Computed values

compound & symmetry & case & method & remark & result & measured \\
\hline
orthorhombic Al₄NiTi & F222 & - & PBEsol & - & density of states within about 0.4 eV of the Fermi energy 0.749 states/eV per atom & - \\
ScPtNiGe2 & I-4m2 & - & SevenNet-0 (machine-learned potential) & - & atomic volume 16.6 A^3/atom & - \\
Rh4AuMg3 & P4/mmm & - & r2SCAN & - & a-axis length 4.404 Å; c lattice constant 6.176 Å; D_calc 9.449 g/cm3; mean nearest-neighbour (NN) spacing 2.678 Å & - \\
triclinic GaLi₂ScSe₂Te₂ & P1 & - & revPBE0 & - & computed min. direct gap 2.800 eV & - \\
tetragonal CdGeSe₄Zn & I4̄ & (001)-plane biaxial strain: -4.5%, cell clamped out of plane & TASK & doubtful & harmonic average of the effective mass of holes over crystal directions 0.704 m_0 & - \\
monoclinic C₄NbW₂Zr & C2/m & (001) biaxial strain, ε = +1.6% & r2SCAN & - & longest Nb bond length in the first coordination shell 2.293 Å; perpendicular strain ε⊥ along the (001) normal -0.946 % & - \\
InGaS3 & P61 & -3% uniaxial strain along [0001] & HSE06 & - & atomic volume 23.8 A^3/atom & - \\
monoclinic CaCdCu₄O₆ & P2₁/m & - & r2SCAN & - & atomic volume 12.0 A^3/atom & - \\
Ti4AuAsO2 & P-6m2 & - & PBEsol+DMFT & - & largest lasting magnetic moment of any d shell in the paramagnetic regime 0.148 μB; maximum instantaneous local moment of a d shell 1.599 μB; mass enhancement m*/m 1.240 & - \\
orthorhombic Al₂B₂Mn₃ & Cmmm & ferromagnetic (001) planes stacked antiferromagnetically & TASK & - & magnetic moment 0.00 μ_B/atom & - \\
GeSbTe3 & R-3 & - & HSE06+D3(BJ) & - & computed min. direct gap 0.346 eV & - \\
tetragonal F₄W & I4/mmm & - & rVV10 & - & density of states within about 0.2 eV of the Fermi energy 0.976 states/eV per atom; GH 38.91 GPa; VRH-averaged elastic modulus E 96.07 GPa; elastic tensor component C11 313.8 GPa; elastic tensor component C12 15.36 GPa; elastic tensor component C13 1.60 GPa & - \\
chalcopyrite CuGaS₂ & I4̄2d & -0.75% uniaxial deformation along [100] & PET-OMat-S (machine-learned potential) & - & atomic volume 19.1 A^3/atom & unstrained CuGaS2 (I-42d): volume 18.75 Å³/atom (diffraction) \\
orthorhombic CGeSiSn & I2₁2₁2₁ & -1% uniaxial deformation along [010] & HSE06 & - & a-axis length 5.172 Å; b-axis lattice constant 5.290 Å; c lattice constant 10.36 Å; D_calc 5.424 g/cm3; mean nearest-neighbour (NN) spacing 2.127 Å; minimum first-shell distance around C 1.931 Å & - \\
orthorhombic Hg₂MgSe₆Zn₃ & Pmm2 & external pressure of 2 GPa & r2SCAN & - & atomic volume 24.6 A^3/atom & - \\
monoclinic Al₄CoNb₂ & Cm & - & r2SCAN & - & enthalpy of formation -0.26 eV per atom & - \\
monoclinic C₄Se₆ & P2₁/c & - & r²SCAN+D3(BJ) & - & harmonic average of the effective mass of holes over crystal directions 1.249 m_0 & - \\
hexagonal AsAuMg & P6₃/mmc & at the lattice parameters of MgAuP & revTPSS & - & density of states within about 0.2 eV of the Fermi energy 0.207 states/eV per atom & - \\
hexagonal AuMgZr & P6̄2m & - & MS0 & doubtful: it relaxed to a cell whose proportions differ from the given one's by over 8% & density of states within about 0.2 eV of the Fermi energy 0.835 states/eV per atom & - \\
tetragonal O₄SeZn & I4₁/a & +1.5% [100] uniaxial strain, lateral dimensions fixed & HSE06+D3(BJ) & - & computed band-gap energy 4.06 eV & - \\
triclinic ordered Si₀.₃₇₅Ge₀.₆₂₅O₂ & P1 & external pressure of 1.5 GPa & r2SCAN & - & atomic volume 12.3 A^3/atom & - \\
hexagonal S₄Se₂Sn₂W & P6̄m2 & - & r²SCAN+D3(BJ) & - & atomic volume 22.6 A^3/atom & - \\
monoclinic Cl₄Si & C2/c & - & r²SCAN+D3(BJ) & - & strong optical absorption onset E_onset at 10 μm⁻¹ 6.891 eV; reflectance (589 nm) 6.892 %; refractive index at 589 nm 1.712; extinction coefficient k at 589 nm 0.000; refractive index at 193 nm 2.082; extinction coefficient k at 193 nm 0.000 & - \\
monoclinic C₄H₇BrINS₂ & Cc & external pressure of 3 GPa & r²SCAN+D3(BJ) & - & min. optical phonon freq. at Γ (imag. as negative) 45.03 cm-1 & - \\